Compound, Symmetry, Theory, Result, observed
RbVOF3, Pbam, r²SCAN+U, maximum spin moment within an atomic sphere 0.73 Bohr magnetons; min E(other magnetic orders) − min E(altermagnetic orders) -7.8 meV per magnetic atom, -
LiLaNpO5, C2/c, r²SCAN+U, maximum spin moment within an atomic sphere 0.99 Bohr magnetons; average spin splitting within 1 eV below the valence band maximum 0.025 eV; average spin splitting within 1 eV above the conduction band minimum 0.016 eV; min E(other magnetic orders) − min E(altermagnetic orders) -0.1 meV per magnetic atom, -
MoMn2P, Cmcm, r2SCAN, maximum spin moment within an atomic sphere 2.72 Bohr magnetons; min E(other magnetic orders) − min E(altermagnetic orders) -45 meV per magnetic atom, -
BaSr2Fe2N4, Immm, r2SCAN, maximum spin moment within an atomic sphere 1.76 Bohr magnetons, -
KCo2Se2, I4/mmm, r2SCAN, maximum spin moment within an atomic sphere 2.06 Bohr magnetons, "ordered moment 0.6 μB (for Co, powder neutron diffraction)"
Rb2TcI2Cl4, I4/mmm, r²SCAN+rVV10, maximum spin moment within an atomic sphere 2.07 Bohr magnetons, -
CaCuF5, C2/c, r2SCAN, maximum spin moment within an atomic sphere 1.19 Bohr magnetons; min E(other magnetic orders) − min E(altermagnetic orders) -1.8 meV per magnetic atom, -
Ru2MnAl, P4/mmm, r2SCAN, maximum spin moment within an atomic sphere 3.32 Bohr magnetons, -
Ba(O2)3, C2/c, r2SCAN, maximum spin moment within an atomic sphere 0.46 Bohr magnetons; average spin splitting within 1 eV below the valence band maximum 0.028 eV; average spin splitting within 1 eV above the conduction band minimum 0.060 eV; min E(other magnetic orders) − min E(altermagnetic orders) 1.1 meV per magnetic atom, -
SrNi2(PO4)2, P-1, r²SCAN+U, maximum spin moment within an atomic sphere 1.71 Bohr magnetons, -
Zr3VRu4, P4/mmm, r2SCAN, maximum spin moment within an atomic sphere 1.10 Bohr magnetons, -
ZrCo6As4, P-6m2, r2SCAN, maximum spin moment within an atomic sphere 1.01 Bohr magnetons, -
BiMnSnO6, Pc, r²SCAN+U, maximum spin moment within an atomic sphere 3.34 Bohr magnetons; average spin splitting within 1 eV below the valence band maximum 0.205 eV; average spin splitting within 1 eV above the conduction band minimum 0.12 eV, -
V3Zn3Al, P63/m, r2SCAN, maximum spin moment within an atomic sphere 1.57 Bohr magnetons, -
Ba2Mn2OSe2F2, I4/mmm, r2SCAN, maximum spin moment within an atomic sphere 4.02 Bohr magnetons; min E(other magnetic orders) − min E(altermagnetic orders) -0.3 meV per magnetic atom, -
NiGaIO6, P-31c, r2SCAN, maximum spin moment within an atomic sphere 1.70 Bohr magnetons; average spin splitting within 1 eV below the valence band maximum 0.019 eV; average spin splitting within 1 eV above the conduction band minimum 0.029 eV; min E(other magnetic orders) − min E(altermagnetic orders) 3.9 meV per magnetic atom, -